triclinic B4N2AsP (P1, #1) | GGA-PBEsol | length of lattice vector a: 3.278 Å | unit cell dimension b: 5.083 Å | lattice constant c: 5.507 Å | crystal density: 3.632 g/cc | mean nearest-neighbour (NN) spacing: 1.620 Å | shortest P nearest-neighbour distance: 1.890 Å
PdNiGe2 (Pmn21) | optB86b-vdW | average volume per atom: 15.1 Å3/atom
orthorhombic Au2AgInSn4 (Pmn21, #31), at 0.5 GPa | r2SCAN meta-GGA | average volume per atom: 24.3 Å3/atom
orthorhombic PbGe9 (Imm2, #44) | MS2 (remark: doubtful) | average DOS within approximately ±0.2 eV of the Fermi level: 0.040 states/eV per atom
tetragonal HfTi2N3 (I4/mmm, #139), +2.4% biaxial strain in the (100) plane | GGA-PBEsol | average volume per atom: 10.5 Å3/atom
orthorhombic HfTi3O8 (C222, #21), +1.5% uniaxial strain along [100] | GFN1-xTB (tight binding) | energy relative to the unstrained structure: 1.206 meV atom⁻¹ | uniaxial stress (tension positive): 2.405 GPa
trigonal Mo2SSe2Te (P3m1, #156) | HSE06 hybrid DFT | calculated band gap E_g: 0.82 eV
monoclinic HfNb2TiC4 (C2/m, #12), +1.2% biaxial strain in the (001) plane | GGA-PBEsol | length of lattice vector a: 10.58 Å | unit cell dimension b: 3.185 Å | lattice constant c: 5.418 Å | crystal density: 8.501 g/cc | mean nearest-neighbour (NN) spacing: 2.200 Å | shortest Hf nearest-neighbour distance: 2.252 Å
hexagonal cadmium selenide, at 4 GPa | r2SCAN0 | calculated band gap E_g: 2.85 eV [experimental value: CdSe (P63mc) at ambient pressure: band gap = 1.8 eV (0 K)]
hexagonal tungsten mononitride (P63/mmc, #194), -3% biaxial strain in the (0001) plane | PET-OMat-S (machine-learned potential) | average volume per atom: 9.9 Å3/atom [experimental value: unstrained WN (P-6m2): volume = 10.23 Å³/atom (diffraction)]
monoclinic HfZrTi2Si4 (Pm, #6), -0.5% biaxial strain in the (001) plane | GGA-PBEsol | average DOS within approximately ±0.2 eV of the Fermi level: 0.300 states/eV per atom
hcp indium (P63/mmc, #194), started as hcp | PW91 (remark: doubtful: it includes the strain energy of another functional's geometry) | E − E_bcc: -2.87 meV atom⁻¹
Al2NCl, two-dimensional crystal | GLLB-SC | electron effective mass m*: 0.75 m₀
rhombohedral SnSi3 (R3m, #160), on the lattice of GeSi3 | DFT-LDA | density of states at the Fermi level: 0.074 states/eV per atom
hexagonal germanium monoselenide (P63mc, #186) | GGA-PBE (remark: doubtful: it includes the strain energy of another functional's geometry) | total energy with respect to the NaCl-type structure: 101.7 meV atom⁻¹
alpha-quartz GeO2 (P3221), -0.75% uniaxial strain along [1-100] | GGA-PBEsol (remark: without LO-TO splitting) | ω_max(Γ): 902 1/cm [experimental value: unstrained GeO2 (P3121): highest zone-centre phonon = 960 cm⁻¹ (Raman)]
Si2GeSn (P-4m2), -1% uniaxial strain along [001] | MACE-MPA-0 (machine-learned potential) (remark: without LO-TO splitting) | ω_max(Γ): 320 1/cm
tetragonal RuCoAl2 (P4/mmm, #123), at 6 GPa | PET-OMat-S (machine-learned potential) | softest optical mode frequency at q = 0 (negative if unstable): 185.2 1/cm
orthorhombic auric sulfide (Fdd2, #43) | HSE06@PBE (remark: doubtful: the step to a band edge, which was taken from another method's bands, may not hold here) | calculated minimum direct band gap: 0.872 eV
trigonal In2AlAs2Sb (P3m1, #156) | GGA-PBEsol | formation energy from the elements: -0.17 eV atom⁻¹
WMoS4 (P-6m2), at 1.5 GPa | DFT-LDA | ⟨ε_∞⟩: 12.82
NbO2, sheet | GGA-PBE | average DOS within approximately ±0.2 eV of the Fermi level: 0.748 states/eV per atom
MoSTe, sheet | DFT-LDA | softest optical mode frequency at q = 0 (negative if unstable): 163.5 1/cm
PdNi3Ge2Si2 (Pm) | GGA-PBEsol | length of lattice vector a: 5.294 Å | unit cell dimension b: 3.442 Å | lattice constant c: 5.790 Å | crystal density: 7.616 g/cc | mean nearest-neighbour (NN) spacing: 2.323 Å | angle between the a and c axes of the conventional cell: 90.49 deg
HfSnTe2Se2, two-dimensional crystal | GGA-PBEsol | average DOS within approximately ±0.2 eV of the Fermi level: 0.241 states/eV per atom
orthorhombic TiMo (Cmmm, #65) | DFT-LDA | average volume per atom: 15.1 Å3/atom
Cs2CdPbBr6 (Fm-3m) | GGA-PBEsol | orientationally averaged effective hole mass (harmonic average): 0.505 m₀
YSc2InN4 (P2/m), +1% uniaxial strain along [001], other dimensions held | GGA-PBE | electron effective mass m*: 0.29 m₀
trigonal Zn6Se5Te (P3m1, #156) | GGA-PBE | formation energy from the elements: -0.65 eV atom⁻¹
orthorhombic AgAlSeS (I212121, #24), -2% biaxial strain in the (001) plane | GGA-PBEsol | first-shell Al bond distance (max.): 2.387 Å | relative change in the (001) interplanar spacing: 2.906 %
trigonal MnPtSe2 (P-3m1, #164), on the lattice of MnPtTe2 | DFT-LDA | average DOS within approximately ±0.4 eV of the Fermi level: 0.754 states/eV per atom | maximum site-projected spin moment: 3.745 μ_B
trigonal Ti3CN2 (P-3m1, #164) | GGA-PBE | average volume per atom: 9.8 Å3/atom